Computed values

PET-OMAD-S (machine-learned potential) run on RbSb2 (space group Fd-3m), on the lattice of KSb2 finished: longitudinal speed of sound in a polycrystal = 3.317 km/s, transverse speed of sound in a polycrystal = 1.771 km/s, elastic Debye temperature = 187.8 K
SevenNet-l3i5 (machine-learned potential) run on cubic ordered CsCl0.5Br0.5 (space group Fm-3m) finished: longitudinal speed of sound in a polycrystal = 2.340 km/s, transverse speed of sound in a polycrystal = 1.216 km/s, elastic Debye temperature = 118.4 K
MACE-MPA-0 (machine-learned potential) run on AuLiGa (space group F-43m) finished: longitudinal speed of sound in a polycrystal = 2.613 km/s, transverse speed of sound in a polycrystal = 0.782 km/s, elastic Debye temperature = 98.77 K
PET-OMAD-S (machine-learned potential) run on CsCl-type cesium iodide finished: longitudinal speed of sound in a polycrystal = 2.203 km/s, transverse speed of sound in a polycrystal = 1.311 km/s, elastic Debye temperature = 120.9 K [experimental value: longitudinal speed of sound 2.225 km/s (CsCl type, 286 K, Hill average from single-crystal constants, ultrasonic pulse), transverse speed of sound 1.276 km/s (CsCl type, 286 K, Hill average from single-crystal constants, ultrasonic pulse), Debye temperature 124 K (single crystal)]
EAM (force field) run on Au (space group Fm-3m) finished: longitudinal speed of sound in a polycrystal = 3.376 km/s, transverse speed of sound in a polycrystal = 1.256 km/s, elastic Debye temperature = 165.5 K [experimental value: longitudinal speed of sound 3.24 km/s (approximate), transverse speed of sound 1.2 km/s (approximate), Debye temperature 170 K (fcc)]
PET-OMat-S (machine-learned potential) run on A15 Nb3Ge (space group Pm-3n) finished: longitudinal speed of sound in a polycrystal = 5.383 km/s, transverse speed of sound in a polycrystal = 2.727 km/s, elastic Debye temperature = 352.0 K [experimental value: longitudinal speed of sound 5.78 km/s (300 K), transverse speed of sound 2.9 km/s (300 K), Debye temperature 302 K]
GGA-PBEsol run on cubic KInSn (space group F-43m) finished: longitudinal speed of sound in a polycrystal = 3.144 km/s, transverse speed of sound in a polycrystal = 1.782 km/s, elastic Debye temperature = 184.6 K
GGA-PBE run on cubic barium tin oxide (space group Pm-3m), started as P4mm (remark: doubtful) finished: longitudinal speed of sound in a polycrystal = 5.911 km/s, transverse speed of sound in a polycrystal = 3.588 km/s, elastic Debye temperature = 477.9 K [experimental value: longitudinal speed of sound 6.37 km/s (at 95% of full density, at room temperature, by ultrasonic pulse-echo, on a polycrystal), transverse speed of sound 3.81 km/s (at 95% of the theoretical density, at room temperature, by ultrasonic pulse-echo, on a sintered polycrystal), Debye temperature 497 K (single crystal, calorimetric, flux-grown, undoped)]
PET-MAD-S 1.6 (machine-learned potential) run on cubic ordered LuAs0.75P0.25 (space group Pm-3m) finished: longitudinal speed of sound in a polycrystal = 4.532 km/s, transverse speed of sound in a polycrystal = 2.805 km/s, elastic Debye temperature = 327.3 K
GGA-PBE run on trigonal Ga3As2Sb (space group P3m1) (remark: doubtful: the k-mesh, or the interpolation on it, may be too coarse) finished: longitudinal speed of sound in a polycrystal = 4.321 km/s, transverse speed of sound in a polycrystal = 2.431 km/s, elastic Debye temperature = 271.9 K
SevenNet-l3i5 (machine-learned potential) run on zincblende cadmium selenide (space group F-43m) finished: longitudinal speed of sound in a polycrystal = 3.443 km/s, transverse speed of sound in a polycrystal = 1.609 km/s, elastic Debye temperature = 173.7 K [experimental value: CdSe (P63mc): longitudinal speed of sound 3.86 km/s (single crystal, 300 K, piezoelectrically active mode), transverse speed of sound 1.622 km/s (polycrystal, 295 K, ultrasonic pulse-echo), Debye temperature 181 K]
MACE-MPA-0+D3(BJ) (machine-learned potential) run on cubic Ba2LaSbO6 (space group Fm-3m) finished: longitudinal speed of sound in a polycrystal = 5.526 km/s, transverse speed of sound in a polycrystal = 2.932 km/s, elastic Debye temperature = 384.1 K